Calculated properties

Experiment gives Mg2Ni (P6222) a volume of 17.25 Å³/atom (diffraction). Calculations on hexagonal Mg2Ni with EAM (force field) (remark: doubtful: it relaxed to a cell whose proportions differ from the given one's by over 8%) yield a V/N of 19.2 A^3/atom.